Li4Ba (P63/mmc): theory against experiment

Volume. Measurements give 30.88 Å³/atom (293 K, diffraction). Calculations give 30.8 Å³/atom with r2SCAN.